We ran r2SCAN+D4 on MgZn3S4 [P-43m] and found that its theoretical minimum direct band gap is 2.992 eV. Experiment gives Zn0.75Mg0.25S (alloy, P63mc) a band gap of 3.95 eV (film, 300 K, optical transmission).